Computed values

Task: estimate the r2SCAN meta-GGA result for Au$_2$GaSn$_2$ (Cmc2$_1$, No. 36) (+1.2% axial strain in the [010] direction).
Answer: unit-cell edge length a 4.281 Å, cell parameter along the b axis 13.18 Å, unit-cell parameter c 8.562 Å, theoretical density 9.641 g/cm³, nearest-neighbor distance averaged over all atoms 2.685 Å and shortest bond length from Ga to its first coordination sphere 2.628 Å

Experiment gives CuTlS2 (I-42d) a volume of 21.87 Å³/atom (diffraction).
Q: What does PET-OMat-S (machine-learned potential) give for CuTlS$_2$ (P$\bar{4}$m2, No. 115)?
A: The V/N is 22.9 A^3/atom.

Task: estimate the r2SCAN+rVV10 result for SnPtS$_4$ (C2/m, No. 12).
Answer: theoretical density 5.841 g/cm³, nearest-neighbor distance averaged over all atoms 2.423 Å, unit-cell edge length a 11.40 Å, cell parameter along the b axis 3.607 Å, unit-cell parameter c 6.222 Å and conventional unit cell angle β 100.9 deg

Q: What does SOGGA give for Cu$_2$Fe$_2$TeO$_6$ (C2/m, No. 12)?
A: The electronic DOS in a window of about ±0.4 eV centered on the Fermi energy is 0.473 states/eV per atom, the spin polarization near E$_F$ is -9.05 % and the largest single-site spin moment (m$_{max}$) is 3.598 μ_B.

Q: What does LAK give for V9O17 (P-1) (remark: doubtful: the cells may differ in a second way, such as a distortion that only some of them made, so their differences needn't come from the stated change)?
A: The calculated E$_g$ is 0.00 eV.

Q: What does r2SCAN+D3(BJ) give for C4S6 (P21/c) (-1% biaxial strain in the (010) plane) (remark: doubtful)?
A: The average electron effective mass is 1.67 m0.

Task: estimate the sX-LDA result for SrPtP$_6$ (C2/m, No. 12).
Answer: V/N 20.5 A^3/atom

Measurements on unstrained MgSiO3 (enstatite, Pbca) find a band gap of 8.8 eV (300 K, normal-incidence specular reflectance).
Q: What does DSH give for MgSiO$_3$ (Pbca, No. 61) (sheared by +4.5% between the [010] and [001] axes)?
A: The calculated direct band gap is 8.795 eV.

Task: estimate the HSE06 hybrid DFT result for CrPd5Cu2 (I4/mmm) (remark: not the ground state; doubtful: the cell isn't fully relaxed).
Answer: formation energy from the elements -0.21 eV per atom

Task: estimate the AM05 result for α-CuGaO$_2$ (-0.75% axial strain in the [11$\bar{2}$0] direction).
Answer: average electron effective mass 0.45 m0

Q: What does r2SCAN meta-GGA give for Cu$_4$Zr$_2$Te$_5$S (Cm, No. 8)?
A: The calculated direct band gap is 0.409 eV.

Q: What does HSE06 hybrid DFT give for TaTi$_2$O$_6$ (P$\bar{3}$1c, No. 163)?
A: The largest single-site spin moment (m$_{max}$) is 0.810 μ_B.

Task: estimate the r2SCAN meta-GGA result for SrCaY4O8 (F-43m, cubic).
Answer: harmonic mean of the directional hole effective masses 1.618 m0, Voigt–Reuss–Hill shear modulus 44.43 GPa, Hill Young's modulus E$_H$ 118.5 GPa, elastic constant C$_{11}$ 157.9 GPa and elastic constant C$_{12}$ 98.84 GPa

Q: What does r2SCAN+rVV10 give for Cs8SSeTe2 (P2/m) (at the lattice parameters of Rb8SeSTe2)?
A: The average electron effective mass is 0.33 m0.

Task: estimate the DFT (PBEsol) result for Hf$_4$MoGa (P4/mcc, No. 124).
Answer: V/N 19.5 A^3/atom

Q: What does optB88-vdW give for HfPt$_2$Se$_5$Te (Cm, No. 8) (remark: doubtful: it includes the strain energy of another functional's geometry)?
A: The formation energy from the elements is -0.59 eV per atom.